Crystal; Space group; Theory; Remark; Theoretical band gap [eV]; experiment
Cu1 Mg1 O4 V1; Cmcm, orthorhombic; r2SCAN; -; 1.35; -
fcc Zn; -; r2SCAN+rVV10; -; 0.00; Zn (P63/mmc): band gap = 0 eV (a metal, no gap)
Ca1 Co2 O4; Pmmn, orthorhombic; r2SCAN+U; -; 2.73; -
Li5 Mn6 O12; P1, triclinic; HSE06; -; 2.70; -
ZrIrSb; F-43m; r2SCAN; -; 1.67; optical gap = 1.9 eV (diffuse reflectance)
In1 N4 P1 Zn2; I-4, tetragonal; HSE06; -; 2.78; -
La6 O12 Zn2; Cm, monoclinic; HSE06; -; 4.19; -
Ta2 Te1; P4/nmm, tetragonal; HSE06; -; 0.00; -
Be1 Mg1 Te2; I-42d, tetragonal; DD-r2SCANH with spin-orbit coupling; -; 2.88; -
Bi2 O11 Ti4; C2/m, monoclinic; HSE06; -; 3.53; Bi2 O11 Ti4 (monoclinic, C2/c): optical gap = 3.24 eV (powder, UV-Vis diffuse reflectance)
Mg3CdS4; Cmmm; DD-RSH-CAM with spin-orbit coupling; -; 3.27; -
Ba12 Mn1 O28 Ru3; P1, triclinic; HSE06; -; 0.42; -
Ag1 O4 Sc1 Sr2; P4/mmm, tetragonal; HSE06; -; 3.16; -
Al1 As1 O3; R-3, rhombohedral; G0W0 with spin-orbit coupling; -; 6.48; -
Nb3 O6 Ti1; R-3, rhombohedral; r2SCAN+rVV10; -; 0.72; -
Ca1 O5 Ti2; Pmmn, orthorhombic; r2SCANh; -; 4.52; -
In1 Pm2 Te1; Cmcm, orthorhombic; HSE06; 4f levels left out; 0.00; -
Al27 As18 Cu8 Se18 Tl1; P-4m2, tetragonal; r2SCANh; -; 1.44; -
As8 Ga7 In1; F-43m, cubic; DD-r2SCANH with spin-orbit coupling; -; 0.94; -
Ga1 Nb3 O9; C2/c, monoclinic; r2SCAN; -; 3.87; -
Bi2 S3 Sb2; R-3m, rhombohedral; HSE06; without spin-orbit coupling; 0.00; -
Sr4Nb2O9; P63/m; G0W0 with spin-orbit coupling; -; 6.18; -
Al1 Sb1 Te1 Zn1; R3m, rhombohedral; G0W0 with spin-orbit coupling; -; 2.06; -
Cu1 Ga1 Te4 Zn2; I-42m, tetragonal; an optimally tuned hybrid with spin-orbit coupling; -; 1.73; -
Se4 V1 W1; P-6m2, hexagonal; r2SCAN+rVV10; -; 0.00; -
tetradymite-type Bi2Te2Se; R-3m, rhombohedral; rev-vdW-DF2; -; 0.13; band gap = 0.3 eV (n-type)
Ca2 Mo1 O5; C2, monoclinic; r2SCAN; -; 3.31; -
K4 O12 Zr5; P-3m1, trigonal; HSE06; -; 4.61; -
As1 In2 P1; P-4m2, tetragonal; DD-r2SCANH with spin-orbit coupling; -; 0.82; -
In1 Mg2 N4 P1; Pmn21, orthorhombic; G0W0 with spin-orbit coupling; -; 3.63; -
Al1 Rh2 Y2; Immm, orthorhombic; r2SCAN; -; 0.00; -
Ho3GaS6; Cmc21; DD-r2SCANH; 4f levels left out; 3.48; band gap = 3.03 eV (powder, optical absorption edge)